At the PBE+D3(BJ) level, a sheet of 3R-NbS₂ (5 layers) shows a cleavage energy of 0.6 J/m².
At the DFT (PBE) level, a neutral In monovacancy in Ba₄Mg₂In₂Si₃Ge (Fmm2, orthorhombic) (24-atom cell) shows a density of states within about 0.4 eV of the Fermi level of 0.498 states/eV per atom.
At the vdW-DF-cx level, a SrCo₂As₂(101) slab (I4/mmm, tetragonal) (3.8 Å film) shows a density of states within about 0.2 eV of the Fermi level of 0.950 states/eV per atom, a spin polarisation near the Fermi level of -62.87 % and a largest spin moment on one atom of 0.857 μB.
At the optB88-vdW level, the (11-20) surface of TlBiSeTe (R3m) (8.7 Å film) shows an ionization potential of 4.7 eV.
According to revPBE, TiO₂ (Pnma, orthorhombic) has an energy of formation of -3.0 eV per atom. In experiments on TiO2 (phase not stated), the formation enthalpy is -944 kJ/mol (298 K).
At the PET-MAD-S 1.6 (machine-learned potential) level, an ordered PbSe₀.₅Te₀.₅(112̄0) slab (R3̄m, rhombohedral) (6.8 Å film) shows a surface energy of 0.5 J/m².
According to r2SCAN meta-GGA, a GaAl₂P₃(112̄0) slab (P3m1, trigonal) (9.7 Å film) has an ionization potential of 5.8 eV.
According to r2SCAN meta-GGA, an Al-for-Ga substitution (6-fold site) in ordered In₀.₅Ga₀.₅Sb (Cm, monoclinic) (1 in 8) has a lattice constant a of 6.568 Å, a lattice constant b of 5.557 Å, a lattice constant c of 11.20 Å, a mean distance from the doped site to its 6 nearest neighbours of 2.909 Å and a change in volume per atom of -0.012 %.
At the DFT-LDA level, a neutral Sn antisite on the Si site (next to 3 Ge and 1 Si) in ordered Si₀.₅Ge₀.₂₅Sn₀.₂₅ (P3m1, trigonal) (32-atom cell, from the pure elements) shows a defect formation energy of 0.1 eV.
At the PET-OMat-S (machine-learned potential) level, an YNi₂P₂(100) slab (I4/mmm, tetragonal) (5.7 Å film) shows a surface energy of 1.4 J/m².
At the DFT-LDA level, VS₂ (P3̄m1, trigonal) shows a density of states within about 0.4 eV of the Fermi level of 0.587 states/eV per atom.
At the r2SCAN+rVV10 level, GeBiSbTe4 (Pm) (remark: doubtful: the gap is so narrow that the bands may be inverted) shows a mean electron mass of 0.20 electron masses.
According to DFT (PBE), SiO2 (I-4) has a volume of 17 Å³ per atom. As measured, SiO2 (P3121) has a volume of 12.58 Å³/atom (diffraction).
According to DFT (PBEsol), a TiTaC(110) slab (Imma, orthorhombic) (8.7 Å film) has a mean distance to the nearest neighbour of 2.103 Å, a distance between the film's outermost nuclei of 6.764 Å and a shortest distance between two atoms of 2.081 Å.
According to r2SCAN meta-GGA, ε-Ti₂N (P4₂/mnm, tetragonal) has a lattice constant a of 4.943 Å and a lattice constant c of 3.028 Å. Experiment gives Ti2N (P42/mnm) a = 4.945, c = 3.034 Å (rutile).
At the r2SCAN meta-GGA level, a sheet of Hf₂ZrS₄Se₂ (C2/m, monoclinic) (2 layers) shows a hole mass (harmonic mean over directions) of 0.243 m_e.
According to SevenNet-l3i5 (machine-learned potential), Ti3Ge2Si4 (C222) has a volume of 15 Å³ per atom.
At the PET-OMat-S (machine-learned potential) level, In₂GaAlSb₄ (Pmm2, orthorhombic) shows a volume of 33 Å³ per atom.
At the r2SCAN meta-GGA level, a NbW(110) slab (Cmme, orthorhombic) (9.2 Å film) shows a work function of 4.0 eV.
At the DFT (PBEsol) level, Cl substituting for Se (next to 3 Cd and 1 Mn) in CdMnSe2 (Cm) (1 in 16) shows a substitution energy of 0.4 eV.
At the DFT (PBEsol) level, an ordered In₀.₇₅Ga₀.₂₅Te(010) slab (P1̄, triclinic) (20.9 Å film) shows a surface energy of 0.4 J/m².
According to DFT (PBE), ordered Sc₀.₅In₀.₅N (C2, monoclinic) has a lattice constant a of 5.670 Å, a lattice constant b of 9.761 Å, a lattice constant c of 5.671 Å, a density of 6.329 g/cm³, a mean distance to the nearest neighbour of 2.267 Å and a β of the conventional cell of 109.6 °.
According to r2SCAN meta-GGA, Si₂CGe (R3m, rhombohedral) has a density of states within about 0.2 eV of the Fermi level of 0.202 states/eV per atom and a mean Fermi velocity of 6.838 10⁵ m/s.
At the vdW-DF level, CoIrSi₄ (P4/mmm, tetragonal) (remark: doubtful: it includes the strain energy of another functional's geometry) shows an energy of formation of -0.2 eV per atom.
At the DFT (PBEsol) level, La₂Zn₆Sn₃ (P6̄2m, hexagonal) shows an energy of formation of -0.4 eV per atom.
At the DFT-LDA level, V substituting for Nb (site 1 of 2) in Nb3Sb (P42/mmc) (under -2.4% of biaxial strain in the (001) plane, 1 in 24) shows a lattice constant a of 5.078 Å, a lattice constant c of 5.279 Å, a mean distance from the doped site to its 14 nearest neighbours of 2.975 Å and a change in volume per atom of -0.359 %.
At the DFT (PBEsol) level, an In₂GaP₃(100) slab (I4̄m2, tetragonal) (6.1 Å film) shows a theoretical smallest direct gap of 0.846 eV.
At the DFT (PBE) level, Y2ScGaN4 (C2/m) shows a mean electron mass of 0.29 electron masses.
According to SCC-DFTB (tight binding), a 4H-Ag(0001) slab (11.7 Å film) has a surface energy of 1.1 J/m². As measured, Ag (Fm-3m) has a mean surface energy of 1.12 J/m² (polycrystal).
According to SevenNet-l3i5+D3(BJ) (machine-learned potential), In₂Al₂AsPSb₂ (Pm, monoclinic) has a volume of 28 Å³ per atom.
According to r2SCAN meta-GGA, a FePtNi(112̄0) slab (P3m1, trigonal) (5.3 Å film) has a density of states within about 0.2 eV of the Fermi level of 0.782 states/eV per atom, a spin polarisation near the Fermi level of -51.87 % and a largest spin moment on one atom of 3.217 μB.
At the DFT (PBEsol) level, a PtCu₄(101̄1) slab (R3̄m, rhombohedral) (4.5 Å film) shows a mean distance to the nearest neighbour of 2.434 Å, a distance between the film's outermost nuclei of 3.663 Å and a shortest distance between two atoms of 2.389 Å.